First-principles data

According to PBE, a (1 0 0) slab of CoNiB2 (space group C2/m, No. 12) (d_slab = 7.2 Å) has a work function of 5.05 eV. At the r2SCAN level, a Sn-on-Bi substitution in Th5Bi3 (space group P63/mcm, No. 193) (8.33% Sn doping) shows a length of lattice vector a of 9.517 Å, a c of 6.529 Å, a mean distance between the dopant and its 11 nearest neighbours of 3.450 Å and a relative change in mean atomic volume of 0.115 %. At the LDA level, a sheet of MoSeTe (space group R3m, No. 160) (2L) (remark: doubtful) shows a CBM depth below vacuum of 4.86 eV. According to PBE+D3(BJ), Br substituting for Se in a sheet of Al2SeS (1 in 9) has a theoretical largest energy gap near the Fermi level of 1.847 eV and a theoretical electronic gap between occupied and empty levels of 0.000 eV. According to HSE06, a (0 1 0) slab of Li2AgCl3 (space group Immm, No. 71) (d_slab = 7.9 Å) has a theoretical lowest direct band-gap energy E_dir of 4.710 eV. According to PBE+D3(BJ), a Bi-on-S substitution (next to 3 Ti) in TiMoS4 (space group P-6m2, No. 187) (1/16 substitution) has a density of states within about 0.4 eV of the Fermi energy of 0.297 states/eV per atom. According to MS2, a neutral vacancy on the P sublattice (site 2 of 2) in Ga3AlP2As2 (space group R3m, No. 160) (vs. pure elements, 32 atoms/cell) (remark: doubtful: it includes the strain energy of another functional's geometry) has a defect formation enthalpy ΔHf of 3.53 eV. At the SevenNet-0 (machine-learned potential) level, CaCN2 (space group R-3m) shows an average volume per atom of 14.9 A^3/atom. Experimentally, it has a volume of 14.54 Å³/atom (diffraction). According to PBE+D3, AgAl (space group R-3m) has a density of states within about 0.2 eV of the Fermi energy of 0.290 states/eV per atom. At the PBE level, a (10-10) film of MoC (approx. thickness 8 Å, As instead of the outermost C) shows a density of states within about 0.2 eV of the Fermi energy of 0.734 states/eV per atom. At the PBEsol level, a (110) film of HgTe (approx. thickness 7 Å, S instead of the outermost Te) shows a CBM depth below vacuum of 5.32 eV. At the PET-OMat-S (machine-learned potential) level, a sheet of SnGeRhVTe6 shows an E_f of -0.21 eV atom⁻¹.